Calculated properties

crystal	symmetry	functional	cell volume per atom [Å3/atom]	measured
PtPd2Au	P4/mmm	PET-OMat-S (machine-learned potential)	16.0	-
In₆AgNiPd₄	#139	HSE06	17.5	-
AlMoV₂	#131	r2SCAN	14.2	-
PtCo₂Fe₅	#160	CHGNet 0.3.0 (machine-learned potential)	12.1	-
Zn₂AgCu₃Si₂S₈	#5	PBEsol	18.2	-
rhombohedral tungsten disulfide	-	SevenNet-l3i5+D3(BJ) (machine-learned potential)	17.3	volume 17.74 Å³/atom (diffraction)
CuNiRh₄	#156	TM	13.0	-
PbCdTl₂S₄	#125	r2SCAN	26.5	-